crystal	space group	case	expt.	theory	remark	result
ZnSiN2	R3m	+0.8% biaxial strain in the (0001) plane	-	PET-OMAD-S (machine-learned potential)	-	lowest Γ-point phonon frequency excluding acoustic modes (imaginary reported as negative) 177.2 cm⁻¹
Ge9Si	I-4m2	+2.25% shear strain between [100] and [001]	-	Tersoff (force field)	-	lowest Γ-point phonon frequency excluding acoustic modes (imaginary reported as negative) 81.28 cm⁻¹
Ba2ZrRuO6 (barium zirconium ruthenium oxide)	#225	-	-	SevenNet-0 (machine-learned potential)	-	lowest Γ-point phonon frequency excluding acoustic modes (imaginary reported as negative) 99.02 cm⁻¹
Al3As2P	#44	-	-	r²SCAN+rVV10	-	lowest Γ-point phonon frequency excluding acoustic modes (imaginary reported as negative) 101.9 cm⁻¹
ordered W0.5Mo0.5N	#25	-	-	GGA-PBEsol	-	lowest Γ-point phonon frequency excluding acoustic modes (imaginary reported as negative) 108.8 cm⁻¹
rutile O2Ti	-	uniaxially strained by -1.6% along [001]	unstrained O2Ti (P42/mnm): electronic permittivity 6.34 (average over crystal directions); unstrained O2Ti (rutile, P42/mnm): refractive index 2.616 (at 589 nm, lower of two principal indices)	r²SCAN	-	lowest Γ-point phonon frequency excluding acoustic modes (imaginary reported as negative) 98.58 cm⁻¹; orientationally averaged electronic relative permittivity ε_r,∞ 6.911; zero-frequency electronic refractive index (directional average) 2.629
La-Hg compound LaHg3	#221	-	-	PET-OMAD-S (machine-learned potential)	-	lowest Γ-point phonon frequency excluding acoustic modes (imaginary reported as negative) 43.36 cm⁻¹
trigonal Se	P3121	-	-	PBE+D3(BJ)	doubtful: it relaxed to a cell whose proportions differ from the given one's by over 8%	lowest Γ-point phonon frequency excluding acoustic modes (imaginary reported as negative) 125.6 cm⁻¹
Ca2TiSnO6	P4/mmm	-	-	MACE-MPA-0 (machine-learned potential)	-	lowest Γ-point phonon frequency excluding acoustic modes (imaginary reported as negative) -217.0 cm⁻¹
GeI2P2Sb2	#160	-	-	PET-MAD-S 1.6 (machine-learned potential)	-	lowest Γ-point phonon frequency excluding acoustic modes (imaginary reported as negative) -41.80 cm⁻¹
Li2FeTe2	P-4m2	-	-	PET-OMat-S (machine-learned potential)	not the ground state	lowest Γ-point phonon frequency excluding acoustic modes (imaginary reported as negative) 68.24 cm⁻¹
Ni-In-Ga-Al compound Ni4InGaAl2	#47	-	-	PET-OMat-S (machine-learned potential)	-	lowest Γ-point phonon frequency excluding acoustic modes (imaginary reported as negative) 87.06 cm⁻¹
Pb3Si5 (lead silicide)	#38	-	-	GGA-PBEsol	-	lowest Γ-point phonon frequency excluding acoustic modes (imaginary reported as negative) 13.17 cm⁻¹
CuAu-ordered GaSb0.5As0.5	-	(110) biaxial strain, ε = +1.6%	-	MACE-MPA-0 (machine-learned potential)	-	lowest Γ-point phonon frequency excluding acoustic modes (imaginary reported as negative) 64.52 cm⁻¹
In2S3 (indium sulfide)	#166	(0001) biaxial strain, ε = +1.5%	-	LDA	-	lowest Γ-point phonon frequency excluding acoustic modes (imaginary reported as negative) -95.16 cm⁻¹
MgMnSSe	#25	-	-	GGA-PBE	not the ground state	lowest Γ-point phonon frequency excluding acoustic modes (imaginary reported as negative) 82.54 cm⁻¹
BrCuILi	#156	-	-	optB88-vdW	-	lowest Γ-point phonon frequency excluding acoustic modes (imaginary reported as negative) 52.29 cm⁻¹
Ru4HfNbSi4	P4/mmm	-	-	PET-OMat-S (machine-learned potential)	-	lowest Γ-point phonon frequency excluding acoustic modes (imaginary reported as negative) -28.61 cm⁻¹
AuGaS3 (gold gallium sulfide)	#9	-	-	PET-MAD-S 1.6 (machine-learned potential)	-	lowest Γ-point phonon frequency excluding acoustic modes (imaginary reported as negative) 78.82 cm⁻¹
ordered Si0.5Ge0.5	#119	uniaxially strained by +1% along [110]	-	Tersoff (force field)	-	lowest Γ-point phonon frequency excluding acoustic modes (imaginary reported as negative) 143.9 cm⁻¹
SnBiBr (tin bismuth bromide)	#156	-	-	LDA	-	lowest Γ-point phonon frequency excluding acoustic modes (imaginary reported as negative) 39.27 cm⁻¹
GeSi5	#156	(0001) biaxial strain, ε = +2.25%	-	optB88-vdW	-	lowest Γ-point phonon frequency excluding acoustic modes (imaginary reported as negative) 87.36 cm⁻¹
hexagonal close-packed Os	-	-	-	vdW-DF-cx	-	lowest Γ-point phonon frequency excluding acoustic modes (imaginary reported as negative) 168.5 cm⁻¹
Hf2CSn MAX phase	P63/mmc	-	-	GGA-PBE	-	lowest Γ-point phonon frequency excluding acoustic modes (imaginary reported as negative) 51.00 cm⁻¹